Simulation summary

| crystal | symmetry | case | functional | result | measured |
|---|---|---|---|---|---|
| MgCd2Zn3S6 | No. 157 | - | HSE06 | a-axis length 6.865 angstrom; unit-cell parameter c 6.527 angstrom; crystallographic density Dx 3.974 g/cm³; average nearest-neighbor distance ⟨dNN⟩ 2.392 angstrom; closest atom–atom distance 2.346 angstrom | - |
| PbCdI4 | No. 12 | indium atom occupying a cadmium lattice site (InCd), 1-in-6 replacement | r2SCAN+D3(BJ) | a-axis length 15.96 angstrom; cell length b 4.415 angstrom; unit-cell parameter c 7.766 angstrom; mean dopant-site bond length (CN = 6) 3.146 angstrom; lattice volume change on a per-atom basis 0.319 % | - |
| orthorhombic AgInS2 | - | - | HSE06 | a-axis length 7.067 angstrom; cell length b 8.327 angstrom; unit-cell parameter c 6.746 angstrom; crystallographic density Dx 4.798 g/cm³; average nearest-neighbor distance ⟨dNN⟩ 2.495 angstrom; S–neighbour distance averaged over the 4 closest atoms 2.527 angstrom | a = 6.997, b = 8.273, c = 6.694 Å (diffraction, on the paper's own axes); AgInS2 (chalcopyrite, I-42d): density 5 g/cm³ (X-ray) |
| Zr3IrGa5 | P31m | - | r2SCAN | a-axis length 6.671 angstrom; unit-cell parameter c 4.045 angstrom | - |